Simulation summary

We ran OFR2 on IrRhCdAl (F-43m) and found that its mean atomic volume is 14.8 Å^3/atom.

We ran AM05 on HfZrCSb (P6_3mc, hexagonal) and found that its mean atomic volume is 17.2 Å^3/atom.

We ran DFT-HSE06 on Ga3AlN2P2 (Amm2, orthorhombic) and found that its mean atomic volume is 15.3 Å^3/atom.

When ZnIn4N4S (R3m, rhombohedral) is calculated with r²SCAN+rVV10, the mean atomic volume is 16.1 Å^3/atom.

When HfV2C2 (Immm) is calculated with SevenNet-l3i5 (machine-learned potential), the mean atomic volume is 12.1 Å^3/atom.

When Sr4ZnCd (Cmmm) is calculated with PET-MAD-S 1.6 (machine-learned potential), the mean atomic volume is 39.1 Å^3/atom.

When LaAgMgAl4 (P4/mmm, tetragonal) is calculated with PET-OMAD-S (machine-learned potential), the mean atomic volume is 20.6 Å^3/atom.

When MnPd2PtO6 (Cmmm, orthorhombic) is calculated with HISS, the mean atomic volume is 10.9 Å^3/atom.

We ran PET-OMat-S (machine-learned potential) on CsSnTe2S (P1, triclinic) and found that its mean atomic volume is 41.1 Å^3/atom.

We ran DFT-r2SCAN on TiRu4Al3 (P4/mmm, tetragonal) and found that its mean atomic volume is 13.5 Å^3/atom.

We ran DFT-PBEsol on Cd4SnSe5 (I4/mmm, tetragonal) (+1% uniaxial deformation along [110]) and found that its mean atomic volume is 23.1 Å^3/atom.

We ran DFT-r2SCAN on Fr5CuO2Po (P4/mmm, tetragonal) (+1% uniaxial deformation along [110]) and found that its mean atomic volume is 41.0 Å^3/atom.

When Cs2H2FI3 (Fmm2) is calculated with rSCAN, the mean atomic volume is 40.1 Å^3/atom.

When ordered Si0.5Ge0.5 (P2_1, monoclinic) (-2% uniaxial deformation along [100]) is calculated with DFT-PBEsol, the mean atomic volume is 18.8 Å^3/atom.

We ran DFT (LDA) on GeBi2Te4 (R-3m, rhombohedral) (under 1.5 GPa) and found that its mean atomic volume is 30.0 Å^3/atom. In the lab, GeBi2Te4 (R-3m) at ambient pressure shows a volume of 29.61 Å³/atom (diffraction).

When Ta2W2Mo (I4mm, tetragonal) (+1% uniaxial deformation along [100]) is calculated with DFT-r2SCAN, the mean atomic volume is 16.6 Å^3/atom.